1. As2SSe2 (Immm): PBEsol calculated VBM–CBM gap 0.00 eV [experiment: As2SSe2 (amorphous): optical gap = 1.94 eV]
2. HfMoN2 (No. 51): r2SCAN+SOC atomic volume 10.8 Å³/atom
3. Ba3SrNi4Si4 (I4mm): r2SCAN density ρ 4.457 g/cm^3, avg. NN distance r_NN 2.623 Å, cell length a 5.714 Å, c lattice constant 19.33 Å, mean separation ⟨d⟩ between barium and its 13 closest neighbors 3.637 Å, mean separation ⟨d⟩ between strontium and its 13 closest neighbors 3.535 Å
4. KRbNaBiF6 (No. 216), on the lattice of KRbNaInF6: HSE06 calculated minimum direct energy gap 6.480 eV
5. VRhSb (F-43m), at 7.5 GPa: TM density of states within about 0.2 eV of the Fermi energy 0.778 states/eV per atom, mean carrier speed at the Fermi energy 1.841 10⁵ m/s, DOS spin polarization near E_F 99.87 %, largest local magnetic moment (spin contribution) 1.075 Bohr magnetons
6. SrCoSi (No. 129): TPSS formation energy per atom -0.45 eV per atom
7. TaNi5 (No. 189): WC density of states within about 0.2 eV of the Fermi energy 0.785 states/eV per atom
8. TiRhNi2 (No. 139), on the lattice of TiRhCu2: SCAN+rVV10 density of states within about 0.2 eV of the Fermi energy 0.596 states/eV per atom, mean carrier speed at the Fermi energy 2.826 10⁵ m/s, DOS spin polarization near E_F -45.67 %, largest local magnetic moment (spin contribution) 0.562 Bohr magnetons
9. Ti3Mo3Si4 (No. 38): r2SCAN atomic volume 14.6 Å³/atom
10. TiPd2 (No. 139), +3% uniaxial strain along [100], other dimensions held: LDA (remark: without LO-TO splitting) highest-frequency Γ mode without LO–TO splitting 211 cm^-1
11. Ca2BeN2 (No. 139), on the lattice of Sr2BeN2: HSE06 calculated minimum direct energy gap 1.748 eV
12. AgCuZnSiSe4 (No. 82): r2SCAN+D3(BJ)-ATM formation energy per atom -0.44 eV per atom
13. Ga3P2Sb (No. 8), on the lattice of Ga3As2Sb: r2SCAN (remark: without LO-TO splitting) highest-frequency Γ mode without LO–TO splitting 336 cm^-1 [experiment: Ga3P2Sb (alloy, F-43m): highest zone-centre phonon = 335 cm⁻¹ (film, Raman scattering)]
14. In2Ga2P3As (No. 160): HSE06 calculated VBM–CBM gap 1.32 eV
15. ScTiO (No. 129): r2SCAN atomic volume 13.3 Å³/atom
16. Pd3CuSn2 (P4/mmm): PBEsol bulk resistivity × MFP, basal plane 9.462 10⁻¹⁶ Ω m², (ρλ)_c 11.87 10⁻¹⁶ Ω m², isotropic Poisson ratio (VRH) 0.442
17. Pd3Pt5B4 (No. 8): PBEsol bulk modulus K 231 GPa
18. Y2MnV3Al4C2 (No. 69): MACE-MPA-0 (machine-learned potential) (remark: not the ground state; without LO-TO splitting) highest-frequency Γ mode without LO–TO splitting 638 cm^-1
19. ScAu2Zn (No. 225): HISS density of states within about 0.2 eV of the Fermi energy 0.379 states/eV per atom, mean carrier speed at the Fermi energy 9.337 10⁵ m/s
20. ordered Ga0.5Al0.5Sb (No. 11): r2SCAN (remark: without LO-TO splitting) highest-frequency Γ mode without LO–TO splitting 329 cm^-1
21. Mg2SiO4 (P-3m1): HSE06 calculated VBM–CBM gap 6.68 eV [experiment: Mg2SiO4 (forsterite, Pnma): band gap = 8.8 eV (298 K, approximate value)]
22. WTiGeSi3 (No. 123): r2SCAN formation energy per atom -0.28 eV per atom
23. zinc silicate (No. 36): OFR2 atomic volume 9.0 Å³/atom [experiment: Zn2SiO4 (R-3): volume = 12.52 Å³/atom (diffraction)]
24. 3R-niobium disulfide (No. 160), +0.75% shear strain between [11-20] and [1-100]: vdW-DF3-opt2 density of states within about 0.2 eV of the Fermi energy 0.935 states/eV per atom, mean carrier speed at the Fermi energy 2.285 10⁵ m/s, energy difference ΔE with respect to the unstrained lattice 0.196 meV/atom, shear stress 0.433 GPa